NiHgCsF6 [Imma] by PBE+U → net magnetization 0.0 μB per atom
SnGeSiN4 [Pm] by PBE+D3(BJ) (remark: doubtful: it includes the strain energy of another functional's geometry) → formation energy from the elements -0.3 eV per atom
ZnGeN2 [R3m], +2.25% shear strain between [11-20] and [1-100] by DFT-PBE → lowest zone-center optical phonon frequency (negative if imaginary) 120.4 cm⁻¹
Al5BN6 [P3m1], at 10 GPa by GW (G0W0 from PBE) → theoretical min. direct gap 6.179 eV
SiGe7 [P-43m], (111) in-plane biaxial strain of -1.6% by DFT-PBEsol (remark: without LO-TO splitting) → ω_max(Γ) 396 cm⁻¹
Pt2AgNi [P4/mmm] by DFT-PBEsol → net magnetization 0.3 μB per atom
Ni2Ge [P63/mmc], at 3 GPa by DFT-PBEsol → density of states N(E) averaged over approximately EF ± 0.2 eV 0.587 states/eV per atom
Ga2Te2ClI, atomically thin sheet, biaxially strained in plane by +3% by HSE03 (remark: doubtful) → VBM depth below vacuum 6.7 eV
zirconium(IV) oxide [Pnma] by DFT (r2SCAN) → volume 21 Å³ per atom; vs experiment: ZrO2 (P21/c): volume = 11.72 Å³/atom (diffraction)
ReWO6, atomically thin sheet, biaxially strained in plane by +1.2% by PET-MAD-S 1.6 (machine-learned potential) → energy relative to the unstrained structure 4.674 meV per atom, average in-plane stress (tensile positive) 3.549 N/m
SbGaSe2Te [Cm] by rev-vdW-DF2 → unit-cell parameter a 19.08 Å, b-axis length 3.976 Å, cell length c 6.981 Å, theoretical density 6.027 g/cm^3, nearest-neighbor distance averaged over all atoms 2.743 Å, lattice angle β of the conventional cell 96.78 deg
Rh2O3 [R-3c], -1.5% biaxial strain in the (10-10) plane by DFT-PBE → theoretical min. direct gap 0.794 eV; vs experiment: unstrained Rh2O3 (III, Pbca): band gap = 1.2 eV